[SOGGA] Ag2Te (P212121): maximum phonon frequency at Γ (simulation cell) = 174.9 cm-1
[WC] SrRhSi6 (P4/mmm): density of states within about 0.2 eV of the Fermi energy = 0.183 states/eV per atom
[r2SCAN] Ag1 Au2 Co1 In1 (P3m1): lowest optical-branch frequency at the BZ center (negative for an imaginary mode) = 56.44 cm-1
[HSE06] Al4 Ni1 Si1 (P4/mmm): lowest optical-branch frequency at the BZ center (negative for an imaginary mode) = 173.9 cm-1
[DSH] Ge1 Li2 O3 (Cmc2_1): calculated min. direct gap = 7.714 eV; vs measured: optical gap 6.0 eV
[r2SCAN] Ca3 Mg1 O4 (Cmmm), +0.8% strain applied along the [001] axis: a = 6.593 Å, lattice constant b = 9.308 Å, unit-cell parameter c = 3.328 Å, ρ = 3.391 g/cm3, avg. NN distance r_NN = 2.296 Å, smallest first-neighbour distance of calcium = 2.329 Å
[EAM (force field)] Au3 Cu5 (Cmmm), biaxial ε_∥ = -2.4%, (001) plane (remark: without LO-TO splitting): highest Γ-point phonon frequency = 236 cm-1
[EV93] C2 Hf2 N1 Zr1 (I4mm): c-axis resistivity–mean free path product = 14.52 10⁻¹⁶ Ω m²
[r2SCAN+rVV10] ZrPt2S4Se2 (Cm) (remark: doubtful: the cells may differ in a second way, such as a distortion that only some of them made, so their differences needn't come from the stated change): CBM effective mass = 0.75 m₀
[optB86b-vdW] Ge1 Nb1 Ni1 (P-62m): calculated bandgap energy = 0.0 eV
[PET-OMat-S (machine-learned potential)] Nb1 Si6 W2 (C222) (remark: without LO-TO splitting): highest Γ-point phonon frequency = 417 cm-1
[r2SCAN] F1 H3 K4 (I4/mmm), at p = 3 GPa: a = 5.312 Å, unit-cell parameter c = 10.66 Å, ρ = 1.970 g/cm3, avg. NN distance r_NN = 2.632 Å, smallest first-neighbour distance of hydrogen = 2.656 Å, maximum first-shell H–neighbour separation r_max = 2.737 Å